DFT results

Task: estimate the r2SCAN+rVV10 result for rhombohedral KLi2YI6 (R3).
Answer: shear elastic modulus 7 GPa and modulus of elasticity in tension 18 GPa

Task: estimate the DFT (r2SCAN) result for beta-magnesium molybdate.
Answer: shear elastic modulus 34 GPa and modulus of elasticity in tension 92 GPa

Task: estimate the r2SCAN+U result for Li3FeO3 (Pnma).
Answer: shear elastic modulus 46 GPa and modulus of elasticity in tension 116 GPa

Q: What does DFT (r2SCAN) give for Y3Fe (Pnma) (no spin)?
A: The shear elastic modulus is 23.7 GPa and the modulus of elasticity in tension is 62.4 GPa.

Q: What does DFT-PBEsol give for tetragonal BaAl4 (I4/mmm)?
A: The shear elastic modulus is 36 GPa and the modulus of elasticity in tension is 88 GPa.

Q: What does DFT (r2SCAN) give for NiRhAs (P4/nmm)?
A: The shear elastic modulus is 72 GPa and the modulus of elasticity in tension is 193 GPa.

Q: What does DFT (r2SCAN) give for rhombohedral Fe8Ga (R-3)?
A: The shear elastic modulus is 75 GPa and the modulus of elasticity in tension is 196 GPa.

Q: What does r2SCAN+rVV10 give for alpha-sodium thiophosphate?
A: The shear elastic modulus is 10 GPa and the modulus of elasticity in tension is 26 GPa.

Task: estimate the DFT-PBEsol result for monoclinic Fe4Ni (C2/m).
Answer: shear elastic modulus 140 GPa and modulus of elasticity in tension 345 GPa

Experimentally, Ti2AlC (P63/mmc) has a shear modulus of 118 GPa (polycrystal, ultrasonic speeds of sound) and a Young's modulus of 278 GPa (polycrystal, resonant ultrasound spectroscopy).
Q: What does DFT (r2SCAN) give for Ti2AlC MAX phase?
A: The shear elastic modulus is 124 GPa and the modulus of elasticity in tension is 290 GPa.

Task: estimate the DFT (r2SCAN) result for monoclinic NaLa2RuO6 (P21/c).
Answer: shear elastic modulus 55 GPa and modulus of elasticity in tension 143 GPa

Task: estimate the DFT (r2SCAN) result for monoclinic HfZrSeS5 (Pm).
Answer: shear elastic modulus 18 GPa and modulus of elasticity in tension 46 GPa

Task: estimate the DFT (r2SCAN) result for CuNi3O6 (P1).
Answer: shear elastic modulus 49 GPa and modulus of elasticity in tension 130 GPa

Task: estimate the DFT (r2SCAN) result for orthorhombic Sr2PF (Pmmn).
Answer: shear elastic modulus 26 GPa and modulus of elasticity in tension 67 GPa

Task: estimate the DFT (r2SCAN) result for cubic NaCaNiH6 (F-43m).
Answer: shear elastic modulus 32 GPa and modulus of elasticity in tension 77 GPa

Task: estimate the DFT (r2SCAN) result for orthorhombic Y2Te3 (yttrium(III) telluride) (Fddd).
Answer: shear elastic modulus 22 GPa and modulus of elasticity in tension 54 GPa

Q: What does r2SCAN+U give for monoclinic Ge2Mo2O7 (C2/m)?
A: The shear elastic modulus is 56 GPa and the modulus of elasticity in tension is 150 GPa.

Task: estimate the DFT (r2SCAN) result for cubic V7Ge (Pm-3).
Answer: shear elastic modulus 92 GPa and modulus of elasticity in tension 239 GPa

Q: What does DFT (r2SCAN) give for cubic Be4SbO7 (F-43m)?
A: The shear elastic modulus is 95 GPa and the modulus of elasticity in tension is 244 GPa.

Task: estimate the DFT (r2SCAN) result for Hf5Ge3 (P63/mcm).
Answer: shear elastic modulus 82 GPa and modulus of elasticity in tension 206 GPa

Measurements on Ba6Y2Al4O15 (phase not stated) find a shear modulus of 52.9 GPa (ceramic) and a Young's modulus of 132.7 GPa (ceramic).
Task: estimate the DFT (r2SCAN) result for monoclinic Ba6Y2Al4O15 (P2/c).
Answer: shear elastic modulus 59 GPa and modulus of elasticity in tension 150 GPa

Task: estimate the DFT (r2SCAN) result for monoclinic Sr2GaGeN (P21/m).
Answer: shear elastic modulus 37 GPa and modulus of elasticity in tension 89 GPa

Task: estimate the DFT (r2SCAN) result for hexagonal V2RhC (P63/mmc).
Answer: shear elastic modulus 112 GPa and modulus of elasticity in tension 294 GPa

Q: What does r2SCAN+U give for monoclinic NpTi2O6 (C2/m)?
A: The shear elastic modulus is 71 GPa and the modulus of elasticity in tension is 186 GPa.

Q: What does DFT (r2SCAN) give for tetragonal Ag2CuPS4 (I-4)?
A: The shear elastic modulus is 14 GPa and the modulus of elasticity in tension is 38 GPa.

Task: estimate the r2SCAN+U result for orthorhombic Mg2FeO4 (Cmmm).
Answer: shear elastic modulus 93 GPa and modulus of elasticity in tension 228 GPa

Q: What does r2SCAN+rVV10 give for rhombohedral InSbS2 (R-3m)?
A: The shear elastic modulus is 19 GPa and the modulus of elasticity in tension is 52 GPa.

Task: estimate the DFT (r2SCAN) result for YNi2Si2 (I4/mmm).
Answer: shear elastic modulus 79 GPa and modulus of elasticity in tension 200 GPa

In experiments on MgO (Fm-3m), the shear modulus is 131 GPa (periclase, 298 K, VRH aggregate from single-crystal moduli) and the Young's modulus is 300 GPa (cubic, polycrystal, 293 K).
Task: estimate the r2SCAN+U result for rocksalt magnesium oxide.
Answer: shear elastic modulus 135 GPa and modulus of elasticity in tension 319 GPa

Q: What does DFT (r2SCAN) give for SmNpO4 (Fddd)?
A: The shear elastic modulus is 72 GPa and the modulus of elasticity in tension is 187 GPa.

Q: What does DFT (r2SCAN) give for W2Si (Fddd)?
A: The shear elastic modulus is 162 GPa and the modulus of elasticity in tension is 413 GPa.

Task: estimate the DFT (r2SCAN) result for tetragonal CaPt4Si2 (P42/mnm).
Answer: shear elastic modulus 56.7 GPa and modulus of elasticity in tension 154 GPa